Calculated properties

[DFT-r2SCAN] LiCdP [P6₃mc, #186]: density = 4.407 g/cm³, mean distance to the nearest neighbour = 2.572 Å, lattice constant a = 4.245 Å, lattice constant c = 7.259 Å, mean distance from the Cd site to its 10 nearest neighbours = 2.888 Å
[DFT-HSE06] AlBAs2 [P-4m2] (remark: without LO-TO splitting): top optical phonon = 643 cm-1
[DFT-r2SCAN] α-quartz SiO₂, -1% equibiaxial strain in (0001): calculated smallest direct gap = 6.936 eV; vs expt.: unstrained SiO2 (P42/mnm): optical gap 8.75 eV (single crystal, 290 K, optical absorption threshold)
[DFT-HSE06] AgTlS [Pnma, #62]: calculated band gap = 1.1 eV